Calculated properties

When beryllium nitride in R3m is calculated with r2SCAN+rVV10, the magnetic moment per atom is 0.00 μB per atom. When K2BaBeI6 in Cmc21 is calculated with DFT (r2SCAN), the formation energy is -1.49 eV atom⁻¹. When ordered Ga0.75Al1.25O3 in R3 is calculated with hybrid DFT (HSE06), the formation energy is -2.69 eV atom⁻¹. When VBO4 in I41/amd (temperature: 300) is calculated with Boltzmann equation in r2SCAN, the r2SCAN direction-averaged lattice thermal conductivity κL at 300 K is 36.8 W/(m·K), the lowest principal lattice thermal conductivity at 300 K from the phonon Boltzmann equation with r2SCAN force constants is 32.56 W/(m·K), the κL,max/κL,min at 300 K (r2SCAN, BTE) is 1.39, the average frequency-normalised phonon linewidth at 300 K (Boltzmann transport, r2SCAN) is 0.70 % and the relative coherence contribution to the lattice thermal conductivity at 300 K (BTE, r2SCAN) is 1.68 %. We ran Boltzmann equation in r2SCAN+rVV10 on CuGe2P3 in Cc (temperature: 300) and found that its direction-averaged lattice thermal conductivity κL at 300 K from dispersion-corrected r2SCAN is 39.7 W/(m·K), its lowest principal lattice thermal conductivity at 300 K from the phonon Boltzmann equation with r2SCAN force constants is 37.95 W/(m·K), its κL,max/κL,min at 300 K (r2SCAN, BTE) is 1.11 and its average frequency-normalised phonon linewidth at 300 K (Boltzmann transport, r2SCAN) is 0.61 %. Measurements on CuGe2P3 (phase not stated) find a thermal conductivity of 3.76 W/(m K) (300 K). When the (100) surface plane of FeCoNi6 in Fm-3m is calculated with DFT (r2SCAN), the specific surface energy is 2.54 J/m^2. We ran DFT (r2SCAN) on the (101) surface of TlAgZn2As2Se6 in I222 (remark: perhaps lowered by a distortion) and found that its specific surface energy is 0.40 J/m^2. We ran Boltzmann equation in r2SCAN on CaDy2Ta2WN6 in C2221 and found that its relative coherence contribution to the lattice thermal conductivity at 300 K (BTE, r2SCAN) is 0.78 %, its κL,max/κL,min at 300 K (r2SCAN, BTE) is 1.37, its lowest principal lattice thermal conductivity at 300 K from the phonon Boltzmann equation with r2SCAN force constants is 21.84 W/(m·K), its average frequency-normalised phonon linewidth at 300 K (Boltzmann transport, r2SCAN) is 0.37 % and its r2SCAN direction-averaged lattice thermal conductivity κL at 300 K is 26.7 W/(m·K). We ran DFT (r2SCAN) on the (10-1) surface plane of Ga2Se5 in C2 and found that its specific surface energy is 0.05 J/m^2. When the (011) surface plane of GeSiSe3 in Imma is calculated with DFT (r2SCAN) (remark: perhaps lowered by a distortion), the specific surface energy is 0.04 J/m^2. When LuInS2 in R-3m is calculated with r2SCAN+rVV10, the magnetic moment per atom is 0.00 μB per atom. When YbS2 in Pa-3 (temperature: 300) is calculated with hybrid DFT (HSE06), the HSE06 lattice thermal conductivity κ_lat in the c direction at 300 K from the phonon Boltzmann equation is 2.35 W/(m·K). We ran r2SCAN+U on PuWO6 in R-3 and found that its formation energy is -2.33 eV atom⁻¹. We ran DFT (r2SCAN) on YZrPd6 in P63/mmc and found that its ρph(300 K) along the best-conducting direction (r2SCAN, SOC-corrected where applicable) is 4.78 uOhm cm. We ran perturbation theory (r2SCAN) on ordered GeTe0.75S0.25 in R-3m (temperature: 600, bands: hse06, carriers: holes, doping: 19) and found that its electronic relative permittivity εel provided to AMSET is 21.6. We ran DFT (r2SCAN) on Zn2Be7S8 in P-4m2 and found that its calculated energy band gap is 1.64 eV. When the (111) surface of CaNi2O4 in Pnma is calculated with DFT (r2SCAN), the valence band maximum below the vacuum level is 4.93 eV. We ran DFT (r2SCAN) on lanthanum niobate in P21/c and found that its bulk modulus K is 129 GPa. Measurements on LaNbO4 (C2/c) find a bulk modulus of 111 GPa. We ran Boltzmann equation in r2SCAN on Tl2LuSc5Te10 in Pm and found that its relative coherence contribution to the lattice thermal conductivity at 300 K (BTE, r2SCAN) is 31.01 %, its κL,max/κL,min at 300 K (r2SCAN, BTE) is 3.06, its lowest principal lattice thermal conductivity at 300 K from the phonon Boltzmann equation with r2SCAN force constants is 0.23 W/(m·K), its average frequency-normalised phonon linewidth at 300 K (Boltzmann transport, r2SCAN) is 4.93 % and its r2SCAN direction-averaged lattice thermal conductivity κL at 300 K is 0.41 W/(m·K). When AgZnSb in P-43m is calculated with DFT (r2SCAN), the density is 7.90 g cm⁻³, the crystal binding energy relative to isolated atoms is 2.25 eV atom⁻¹ and the density of states at the Fermi energy is 0.174 per eV per atom. We ran DFT (r2SCAN) on the (100) surface of Li2CuTaSe4 in P-42m and found that its specific surface energy is 0.24 J/m^2. We ran r2SCAN+U on ZnV2O6 in Pbcn and found that its calculated min. direct gap is 2.51 eV. In the lab, ZnV2O6 (C2/m) shows a smallest direct gap of 2.6 eV (powder, diffuse reflectance). When TiMo4N3 in I4/mmm is calculated with DFT-LDA, the cell volume per atom is 11.0 A^3/atom. We ran r2SCAN+rVV10, for the best-conducting or the mean polarisation on Rb2Cu3Se3 in Cmcm and found that its energy of the first plasmon for the polarisation of highest conductivity or averaged over polarisations is 1.70 eV.